caesium (Fm3̄m)
functional: PBE+D3(BJ)
electronic density of states near the Fermi level (within about 0.2 eV): 1.253 states/eV per atom
mean Fermi velocity ⟨vF⟩: 5.398 10⁵ m/s
arithmetic mean of the Voigt and Reuss shear moduli: 0.76 GPa
polycrystalline Young's modulus (Hill): 2.04 GPa
elastic stiffness constant C11: 2.47 GPa
elastic stiffness constant C12: 1.99 GPa
expt.: Cs (Im-3m): Young's modulus 1.75 GPa (298 K); Cs (bcc, Im-3m): shear modulus 0.67 GPa (298 K, annealed)

copper indium oxide (R3m), uniaxial [112̄0] strain of +1.5%, laterally clamped
functional: DFT-PBEsol
electronic density of states near the Fermi level (within about 0.2 eV): 0.357 states/eV per atom
mean Fermi velocity ⟨vF⟩: 1.655 10⁵ m/s

W₂ReMoO₈, nanosheet, biaxial in-plane strain ε = -0.75%
functional: DFT-PBEsol
electronic density of states near the Fermi level (within about 0.2 eV): 0.383 states/eV per atom
strain energy Es: 2.708 meV atom⁻¹
mean in-plane 2D stress (positive = tensile): -2.353 N/m

InSn (P63/mmc)
functional: revPBE
remark: doubtful: the k-mesh, or the interpolation on it, may be too coarse
electronic density of states near the Fermi level (within about 0.2 eV): 0.545 states/eV per atom
mean Fermi velocity ⟨vF⟩: 10.86 10⁵ m/s

CuGaS2 (P3m1), -2% biaxial strain in the (0001) plane
functional: DFT-PBEsol
remark: doubtful
electronic density of states near the Fermi level (within about 0.2 eV): 0.088 states/eV per atom
mean in-plane normal stress in the tension-positive convention: -3.257 GPa

Ti₅Al₂C₃ MAX phase, -1.5% (0001) biaxial strain
functional: DFT-PBEsol
electronic density of states near the Fermi level (within about 0.2 eV): 0.317 states/eV per atom
strain energy Es: 7.490 meV atom⁻¹
mean in-plane normal stress in the tension-positive convention: -6.180 GPa

SnCdSSe (P6̄m2), at a pressure of 4 GPa
functional: DFT (LDA)
electronic density of states near the Fermi level (within about 0.2 eV): 0.345 states/eV per atom

Hf₂Ag (I4/mmm), at a pressure of 1.5 GPa
functional: rev-vdW-DF2
electronic density of states near the Fermi level (within about 0.2 eV): 0.413 states/eV per atom
mean Fermi velocity ⟨vF⟩: 4.624 10⁵ m/s

TaWCrC (P3̄m1), +1.2% uniaxial strain parallel to [0001]
functional: DFT (LDA)
electronic density of states near the Fermi level (within about 0.2 eV): 0.839 states/eV per atom
strain energy Es: 1.795 meV atom⁻¹
uniaxial normal stress (compression negative): 4.153 GPa

FePb₂TaO₆ (Pmm2)
functional: DFT-PBE
electronic density of states near the Fermi level (within about 0.2 eV): 0.235 states/eV per atom
spin polarization near the Fermi level: -53.02 %
largest on-site spin moment: 3.626 μ_B
expt.: FePb2TaO6 (alloy, R3m): ordered moment 3.08 μB (for Fe, 10 K, neutron powder diffraction)

Pb₅C₃Ge₂ (P3m1)
functional: DFT-PBEsol
electronic density of states near the Fermi level (within about 0.2 eV): 0.263 states/eV per atom

Ga₃Li (Pm3̄m), with the lattice vectors of Ga₃Ge
functional: PW91
remark: doubtful
electronic density of states near the Fermi level (within about 0.2 eV): 0.453 states/eV per atom
mean Fermi velocity ⟨vF⟩: 10.17 10⁵ m/s